DFT results

Formula; Space group; System; Theory; Remark; Result; observed
Ba3Os2RuRh3P6; No. 22; -; PBEsol; -; "density of states within about 0.4 eV of the Fermi level 0.399 states/eV per atom; shear modulus (Hill average) 56.62 GPa; Young's modulus (Hill average) 143.5 GPa; highest zone-centre vibration of the computed cell 408.6 cm⁻¹; energy of mixing from BaRuRhP2 and BaOsRhP2 in the I-4m2 structure -1.465 meV/atom; Poisson's ratio (Hill average) 0.268"; -
GaSi3Sn4Bi4; No. 8; -; LDA; -; formation energy 0.31 eV per atom; -
Rh2ZnGe; No. 225; (110) facet, 10.6 Å thick film; OFR2; -; density of states within about 0.2 eV of the Fermi level 0.389 states/eV per atom; -
wurtzite-derived Zn2PN3; -; Sn_Zn defect, on 1 of 12 sublattice sites; TM; -; "calculated widest gap near the Fermi level 1.246 eV; calculated gap between filled and empty levels 1.246 eV"; undoped Zn2PN3 (Cmc21): band gap 3.7 eV (powder, diffuse reflectance)
CaMgSi2P4; No. 82; (100) facet, 9.5 Å thick film; optB88-vdW; -; ionization energy 5.57 eV; -
D022 VAl3; -; Cr_V defect, on 1 of 9 sublattice sites; PBEsol; -; "density of states within about 0.4 eV of the Fermi level 0.319 states/eV per atom; spin polarisation near the Fermi level 8.34 %; net spin moment of the cell 0.343 μB; largest spin moment on one atom 0.511 μB"; -
InSbSnS; R3m; -; r2SCAN; -; "lattice constant a 4.796 Å; lattice constant c 18.59 Å; density 5.211 g/cm³; mean distance to the nearest neighbour 2.692 Å; shortest distance between two atoms 2.562 Å"; -
WRh3; P63/mmc; Sr substituting for Rh, 5.56% Sr; PBEsol; -; density of states within about 0.4 eV of the Fermi level 0.773 states/eV per atom; -
ordered Cd0.2Hg0.6Zn0.2S; No. 8; Hg_i^0 defect, 30-atom supercell, referenced to the pure elements; PET-OMat-S+D3(BJ) (machine-learned potential); -; formation energy 1.47 eV; -
Sc5Bi4Te; No. 87; (100) facet, 9.3 Å thick film; PBEsol; -; work function 3.96 eV; -
Ti7CN6; No. 12; V_N^0 defect (site 2 of 3), periodic cell with 42 atoms; LDA; -; density of states within about 0.4 eV of the Fermi level 0.401 states/eV per atom; -
BaY3Ru; No. 194; (10-10) facet, 13.4 Å thick film; r2SCAN; -; surface energy 0.58 J/m²; -
ordered Zn0.125Cd0.375Hg0.5Te; No. 8; -; PBEsol; -; formation energy -0.23 eV per atom; -
Ba2ThCu2Se5; No. 12; (010) facet, 8.4 Å thick film; MS-B86bl; -; electron affinity 2.71 eV; -
ordered Ba2AsCl0.5I0.5; No. 10; Br_Cl defect, on 1 of 4 sublattice sites; HSE12s; -; "calculated widest gap near the Fermi level 1.713 eV; calculated gap between filled and empty levels 1.713 eV"; -
YbAl2Ge2; -; (0001)-oriented film, ≈14 Å thick, Al → Cd substitution at the outermost Al sites; PBEsol; doubtful; density of states within about 0.2 eV of the Fermi level 1.200 states/eV per atom; -
Hf5Ru4Co; No. 123; (101) facet, 12.5 Å thick film; r2SCAN+rVV10; -; density of states within about 0.2 eV of the Fermi level 0.437 states/eV per atom; -
ZrPd5Ag2; No. 139; (100) facet, 10.1 Å thick film; r2SCAN; -; work function 4.48 eV; -
Ti4MnIr; No. 123; -; MACE-MPA-0 (machine-learned potential); -; bulk modulus 169 GPa; -
Hf3AlCN; No. 164; V_Hf^0 defect (next to 6 N), 48-atom supercell, referenced to the pure elements; r2SCAN; -; formation energy 2.31 eV; -
SrAl; No. 194; (10-10) facet, 7.7 Å thick film; PET-MAD-S 1.6 (machine-learned potential); -; surface energy 0.86 J/m²; -
Pt2Al3; No. 164; Sc_Pt defect, on 1 of 18 sublattice sites; AM05; -; density of states within about 0.4 eV of the Fermi level 0.240 states/eV per atom; -
La3Ga4Cl; I4/mcm; Ge substituting for Ga, 1 in 16; AM05; doubtful: it includes the strain energy of another functional's geometry; substitution energy -0.23 eV; -
V5MnRu4; No. 123; -; HSE06; doubtful: it includes the strain energy of another functional's geometry; formation energy -0.20 eV per atom; -
TiMo3; No. 65; (010) facet, 4.5 Å thick film; LDA; doubtful; density of states within about 0.2 eV of the Fermi level 1.303 states/eV per atom; -
BaAu2Ga2; I4/mmm; neutral H interstitial, 25-atom cell, from the pure elements; MS0; doubtful: it includes the strain energy of another functional's geometry; formation energy -0.19 eV; -
CaTi2Ir2; No. 139; -; HSE06; -; density of states within about 0.2 eV of the Fermi level 0.611 states/eV per atom; -
Ti4GaC2As; P-6m2; Nb substituting for Ti (site 2 of 2), 1 in 16; PBEsol; -; density of states within about 0.4 eV of the Fermi level 0.471 states/eV per atom; -
K2AgVSe4; Fddd; (100) surface, 5.9 Å film; PBEsol; -; largest spin moment on one atom 1.790 μB; -
ordered Zr2Ge0.5Si0.5; No. 124; -; PBEsol; -; "elastic constant C33 243.9 GPa; elastic constant C44 112.4 GPa; Poisson's ratio (Hill average) 0.222; longitudinal speed of sound in a polycrystal 6.112 km/s; transverse speed of sound in a polycrystal 3.653 km/s; elastic Debye temperature 449.9 K"; -
Al2BAs3; No. 119; Si_B defect, on 1 of 5 sublattice sites; r2SCAN; -; "lattice constant a 3.837 Å; lattice constant c 16.47 Å; mean distance from the doped site to its 4 nearest neighbours 2.465 Å; change in volume per atom 2.524 %"; -
CdSiP2; No. 122; Mn_Si defect, on 1 of 10 sublattice sites; SCAN+rVV10; doubtful: it includes the strain energy of another functional's geometry; substitution energy 1.18 eV; -